First-principles data

According to PBE, Cd2SSe (space group P3m1) (remark: without LO-TO splitting) has a top optical phonon of 248 cm⁻¹.

At the PBE level, monoclinic ordered Ge0.25Si0.75 (space group Cm) (uniaxial strain ∥ [001]: -2%) shows a lattice constant a of 10.92 Å, a lattice constant b of 3.927 Å, a lattice constant c of 12.65 Å, a density of 2.881 g/cm³, a mean distance to the nearest neighbour of 2.369 Å and a shortest distance from Ge to its first shell of neighbours of 2.390 Å.

According to rVV10, trigonal ordered In0.25Ga0.75Se (space group P3m1) (remark: doubtful: the gap is so narrow that the bands may be crossed or inverted) has a calculated band gap of 0.11 eV.

According to PBEsol, cubic TiPtSi (space group F-43m) has a calculated band gap of 0.89 eV.

At the PBEsol level, orthorhombic ZrGe2SiO8 (space group Cmmm) ((001) biaxial strain, ε = +1.6%) shows a static permittivity of 74.0.

According to PBE, sulvanite Cu3NbS4 has a volume of 21.3 Å³ per atom. When it is measured, the volume is 20.80 Å³/atom (294 K, diffraction).

According to rev-vdW-DF2, Bi2AuAlSe5 (space group P3m1) has an energy of formation of -0.33 eV per atom.

According to PET-OMat-S (machine-learned potential), tetragonal CsLiCuF4 (space group P4/mmm) has a volume of 16.6 Å³ per atom.